DFT (PBEsol) run on fluorite-type Al₂Cu, Zn atom occupying an Al lattice site (ZnAl), 1 in 16 finished: density of states within about 0.4 eV of the Fermi energy = 0.278 states/eV per atom
DFT (PBEsol) run on cesium platinum fluoride Cs₂PtF₆ (Fm3̄m) finished: lattice parameter along the a axis = 8.971 Å [lab value: a = 9.055 Å (X-ray powder diffraction)]
HSE06@PBE run on LiHS (Pmc21) finished: calculated largest eigenvalue gap in the neighborhood of the Fermi level = 4.530 eV, calculated HOMO-LUMO gap = 4.530 eV
DFT (PBE) run on Mn-Fe compound MnFe, (101) thin film, about 8 Å thick ({111} on the underlying cubic axes), with Pt for the outermost Mn (remark: doubtful) finished: spin polarization around the Fermi energy = -8.07 %, highest spin moment of any atom = 1.904 μB
DFT (PBE) run on barium strontium titanium oxide BaSrTi₂O₆ (I4mm) finished: lattice parameter along the a axis = 5.605 Å, cell length c = 8.199 Å
DFT-LDA run on Ti₂CN (R3̄m) finished: density of states within about 0.4 eV of the Fermi energy = 0.319 states/eV per atom
SevenNet-l3i5 (machine-learned potential) run on (112̄0)-oriented Ti₂VCN₂ surface (P3m1), 4.4 Å film finished: surface energy γ = 2.7 J/m2
DFT (PBE) run on nickel gallium sulfide NiGa₂S₄, 2D form finished: highest spin moment of any atom = 1.294 μB
PW91 run on PtNiSiGe (P2₁) (remark: doubtful: it includes the strain energy of another functional's geometry) finished: E_form = -0.4 eV per atom
DFT (PBE) run on ordered Sc₀.₈Al₀.₂N (C2/m), neutral N vacancy defect (VN) (next to 1 Al and 5 Sc), 30-atom cell finished: average outward breathing displacement of the defect's nearest neighbours = 0.077 Å, maximum host-atom displacement = 0.130 Å
SevenNet-0+D3(BJ) (machine-learned potential) run on ordered AlAs₀.₅Sb₀.₅ (R3m), neutral Sb on the Al site (SbAl) (next to 3 As and 1 Sb), 28-atom cell, from the pure elements finished: formation energy = 1.3 eV
DFT (PBEsol) run on TaTiCN (P4/mmm), neutral C on the N site (CN), 32-atom cell, from the pure elements (remark: doubtful: it includes the strain energy of another functional's geometry) finished: formation energy = 1.2 eV
DFT (PBE) run on Li2TaNbO6 (R3) finished: E_form = -2.6 eV per atom
DFT (PBE) run on copper silver oxide CuAg₃O₂ (R3̄m) finished: bulk modulus B0 = 74 GPa
DFT-LDA run on titanium tungsten aluminum carbide TiWAlC (P3̄m1), Zn atom occupying an Al lattice site (ZnAl), 25% Zn finished: lattice parameter along the a axis = 2.984 Å, cell length c = 13.39 Å, average bond length at the dopant site (12 nearest neighbors) = 2.871 Å, change in cell volume per atom = -0.361 %
PBE+rVV10L run on lanthanum iridium germanide LaIrGe₃ (I4mm), (100) face, 11.2 Å film finished: density of states within about 0.2 eV of the Fermi energy = 0.373 states/eV per atom